[r²SCAN] hexagonal Sn3ZnN2 [P63/mmc]: formation energy = 0.43 eV/atom
[PET-MAD-S 1.6 (machine-learned potential)] monoclinic Sr3Hg2P4 [C2/m]: volume = 24.7 Å³/atom
[GFN1-xTB (tight binding)] Pb5SSe4 [C2/m], +1% biaxial strain in the (001) plane: volume = 25.6 Å³/atom
[PBEsol+DMFT] Fe2CoGe [F-43m]: calculated band gap = 0.00 eV
[Stillinger-Weber (force field)] rhombohedral ordered Cd0.2Hg0.4Zn0.4S [R3m]: bulk modulus = 81 GPa
[rigid-ion Morse (force field)] ZrTi3O8 [Pm], -2.4% uniaxial strain along [010]: energy relative to the unstrained cell = 6.838 meV/atom, uniaxial stress, positive in tension = -7.708 GPa
[LDA] Pt2GeSi2 [P63/mmc]: volume = 16.0 Å³/atom
[HSE06] tetragonal Sr3TiFe2O9 [P4/mmm], +1.6% [110] uniaxial strain: largest spin moment on one atom = 3.700 μB
[r²SCAN] rhombohedral Ca4RuO6 [R-3c], -2.4% [0001] uniaxial strain: mean transverse strain = 0.715 %
[HSE06] orthorhombic HfZr2Pt4Ge4 [Immm], lattice fixed to that of HfZr2Ni4Ge4: calculated band gap = 0.00 eV
[r2SCAN+rVV10] tetragonal LaCrCl2F4 [I4/mmm], (001) biaxial strain, ε = +2%: volume = 23.6 Å³/atom
[LDA] TiPtIn [P-62m]: density of states within about 0.2 eV of the Fermi level = 0.758 states/eV per atom, largest spin moment on one atom = 0.000 μB
[LC-ωPBE] β-Zn2P2O7: onset of strong absorption (10 per μm) = 13.41 eV, reflectance at 589 nm = 4.002 %, refractive index at 589 nm = 1.500, extinction coefficient at 589 nm = 0.000, refractive index at 193 nm = 1.544, extinction coefficient at 193 nm = 0.000
[LDA] triclinic C7H8N2O2 [P-1]: calculated smallest direct gap = 2.603 eV
[PBEsol+DMFT] Cd4MnSe4Te [I-4]: largest lasting moment of a d shell in the paramagnet = 4.830 μB, largest instantaneous moment of a d shell = 4.848 μB
[HSE06+D3] trigonal TiP2O6F2 [P-3], at p = 1.5 GPa: calculated smallest direct gap = 4.464 eV
[GGA-PBEsol] orthorhombic ordered In0.5Al0.5P0.5As0.5 [Pmm2]: calculated band gap = 1.03 eV
[PET-MAD-S 1.6 (machine-learned potential)] NaNbWO6 [P-421m], +1% biaxial strain in the (001) plane: volume = 12.5 Å³/atom
[B1WC] tetragonal Cs2MgSnSe4 [I-42m]: calculated smallest direct gap = 2.907 eV
[HSE06] Ti2Pt3Ni3 [Pmmm], +1% uniaxial strain along [010]: calculated band gap = 0.00 eV
[MACE-MPA-0 (machine-learned potential)] tetragonal CrAu2 [I4/mmm], +2.4% uniaxial deformation along [001], cell otherwise fixed: energy relative to the unstrained cell = 5.441 meV/atom, uniaxial stress, positive in tension = 3.898 GPa
[TM] hexagonal FeNiAs [P-62m]: density of states within about 0.2 eV of the Fermi level = 0.779 states/eV per atom, spin polarisation near the Fermi level = -28.25 %, largest spin moment on one atom = 1.954 μB
[GGA-PBEsol] rhombohedral HgSc4As4Se [R3m]: calculated band gap = 1.32 eV
[r²SCAN] Pb2Sn2MgTe5 [R3m]: mean electron effective mass = 0.15 m_e
[GGA-PBEsol] cubic Cu6SnWSe8 [F-43m]: volume = 22.0 Å³/atom
[HSE06+D3] triclinic C4H12Br6O4Ta2 [P-1], (001)-plane biaxial strain: -4.5%, cell clamped out of plane: mean distance to the nearest neighbour = 1.489 Å, shortest distance from Ta to its first shell of neighbours = 1.813 Å, longest distance from Ta to its first shell of neighbours = 1.813 Å
[TM] hexagonal Ta6FeP2 [P-62m]: calculated band gap = 0.00 eV
[HSE06] orthorhombic ordered Sc3Al0.5Ga0.5O [Fmmm], -1.5% [010] uniaxial strain: volume = 16.9 Å³/atom
[MACE-MPA-0 (machine-learned potential)] orthorhombic Fe4PtPdNi2 [Cmmm], at p = 5 GPa: volume = 12.5 Å³/atom
[PET-OMat-S+D3(BJ) (machine-learned potential)] Bi2O3 [P-421c]: bulk modulus = 29 GPa; vs measured: bulk modulus 38 GPa (powder, synchrotron X-ray diffraction in a diamond anvil cell)
[r²SCAN] orthorhombic Hf3AlN2 [Immm]: volume = 14.7 Å³/atom
[HISS+SOC] triclinic C12H12N2Te2 [P-1], at p = 3 GPa: calculated smallest direct gap = 2.232 eV